Calculated properties

crystal, symmetry, theory, volume per atom [Å3/atom], measured
RbSrBiO3, P-3, r2SCAN, 20.7, -
RbTi2N3, P-3m1, PBEsol, 12.0, -
Sc4O4(OH)3F, Pm, r2SCAN, 10.6, -
RbSrAs, F-43m, HSE06, 38.9, -
Sb2OF4, Imm2, r²SCAN+D3, 20.2, -
ScInBr6, R3, r²SCAN+rVV10, 30.5, -
Sc2SnI2, R-3m, r²SCAN+rVV10, 30.6, -
NbO2I, P2_1/m, optB86b-vdW, 19.4, -
Mo5Ge3, I4/mcm, r2SCAN, 15.0, -
AgIn4, P4/mcc, r²SCAN+rVV10, 24.1, -
Ti2Ni4P3, Amm2, PBEsol, 11.7, -
SmSCl, Pmmn, r²SCAN+rVV10, 27.5, -
rocksalt RbCl, -, HSE06, 36.9, volume 35.63 Å³/atom (diffraction)
Ca2Pd3Ge4, Cmce, r2SCAN, 18.3, -
Ba2LuPaO6, Fm-3m, r2SCAN, 16.6, -
VCO4, C2/m, r²SCAN+D4, 13.2, -
YMgPb, I4/mmm, r2SCAN, 26.4, -
KHS, P2_1/m, r²SCAN+rVV10, 22.4, -
LiPtAl2, Fm-3m, PBEsol, 13.8, volume 13.44 Å³/atom (diffraction)
KBaP, P6_3/mmc, r²SCAN+rVV10, 30.8, -
LiCaAuGe, F-43m, PBEsol, 18.1, -
Na2BaUOS4, P4/mmm, r2SCAN, 23.6, -
CdSeO4, Pmn21, r2SCAN, 13.5, -
K2GaSbSe4, C2, r2SCAN, 28.9, -